- Bh PtCo in P6̄m2: DFT (PBEsol) volume 13.1 Å³ per atom [observed: PtCo (P4/mmm): volume = 13.34 Å³/atom (diffraction)]
- GeSb₂S₄ in R3m, at 1.5 gigapascals: r2SCAN+rVV10 volume 22.4 Å³ per atom
- MgCaSrBaSi₂O₈ in P3m1, [0001] axis strained uniaxially by +3%: PET-OMAD-S (machine-learned potential) volume 12.9 Å³ per atom
- ordered Ga₁.₅Al₀.₅O₃ in Cm, -2.4% isotropic strain within the (100) plane: MACE-MPA-0 (machine-learned potential) volume 10.4 Å³ per atom